Fe4O5 (Cmcm); r2SCAN meta-GGA; volume 9.8 Å³/atom [expt.: volume = 9.94 Å³/atom (diffraction)]
cubic spinel CdCr2O4; B3LYP; volume 11.7 Å³/atom [expt.: volume = 11.34 Å³/atom (diffraction)]
TiNi austenite; LAK; volume 14.2 Å³/atom [expt.: TiNi (P21/m): volume = 13.70 Å³/atom (diffraction)]
FeO (Fm-3m); optB86b-vdW; volume 9.5 Å³/atom [expt.: volume = 10.12 Å³/atom (298 K, diffraction)]